Calculated properties

## Ni3(BO3)2 (space group Pnnm)
HSE06+D3 results
remark: D3 may have made this false
lattice constant a: 4.444 Å
lattice constant b: 5.368 Å
lattice constant c: 8.250 Å
measured: a = 4.459, b = 5.396, c = 8.297 Å (diffraction, on the paper's own axes)

## cobalt gallate (space group Imma), after r2SCAN+U structural relaxation
PBE0 results
calculated least direct gap: 3.35 eV

## rock-salt lead monotelluride
r2SCAN+D3 results
isotropic shear modulus: 27.5 GPa
isotropic Young's modulus: 68.1 GPa
isotropic Poisson's ratio: 0.239
elastic constant C11: 123 GPa
elastic constant C12: 3.9 GPa
elastic constant C13: 3.9 GPa
measured: shear modulus 21.1 GPa (300 K, ultrasonic pulse-echo), Young's modulus 56.9 GPa, Poisson's ratio 0.256 (isotropic average of measured elastic constants), C11 107.95 GPa (single crystal, 303.2 K), C12 7.68 GPa (302 K, ultrasonic pulse-echo)

## rock-salt titanium(IV) carbide (space group Fm$\bar{3}$m)
PBE+D3 results
isotropic shear modulus: 193 GPa
isotropic Young's modulus: 466 GPa
isotropic Poisson's ratio: 0.208
elastic constant C11: 564 GPa
elastic constant C12: 118 GPa
elastic constant C13: 118 GPa
measured: shear modulus 182 GPa (cubic, polycrystal, 293 K), Young's modulus 460 GPa (293 K), Poisson's ratio 0.189, C11 513 GPa (single crystal, 298 K), C12 110 GPa (single crystal)

## rock-salt lanthanum monotelluride
PBE results
volume: 34.1 Å³/atom
measured: volume 33.22 Å³/atom (diffraction)

## post-perovskite calcium iridate
PBEsol results
isotropic shear modulus: 75.4 GPa
isotropic Young's modulus: 198 GPa
isotropic Poisson's ratio: 0.312
elastic constant C11: 396 GPa
elastic constant C12: 103 GPa
elastic constant C13: 79.4 GPa

## MgCr2O4 (space group Fd-3m)
vdW-DF2 results
energy of formation: -2.61 eV/atom
measured: formation enthalpy -1783.6 kJ/mol, or -2.6408 eV/atom (picrochromite, 298.15 K)

## monoclinic ZrO2 (space group P21/c)
r2SCAN results
volume: 11.8 Å³/atom
measured: volume 11.74 Å³/atom (diffraction)